How well do first-principles methods describe CaAuBi (F-43m)?

Volume. Calculations give 27.87 Å³/atom with rev-vdW-DF2, 27.45 Å³/atom with r²SCAN, 27.03 Å³/atom with r2SCAN+D3(BJ)-ATM, 26.81 Å³/atom with WC, 27.13 Å³/atom with PBE+D3, 25.8 Å³/atom with DFT-LDA, 28.22 Å³/atom with GGA-PBE, 26.76 Å³/atom with GGA-PBEsol, 27.68 Å³/atom with PET-MAD-S 1.6 (machine-learned potential), 26.67 Å³/atom with PET-OMAD-S (machine-learned potential), 26.79 Å³/atom with SCAN, 27.5 Å³/atom with HSE, 27.28 Å³/atom with r2SCANh and 27.02 Å³/atom with r2SCAN+D3(BJ). In the lab it is 26.80 Å³/atom (diffraction).

Lattice constant a. Calculations give 6.85 Å with GGA-PBEsol and 6.908 Å with r²SCAN. Measurements give 6.851 Å (diffraction).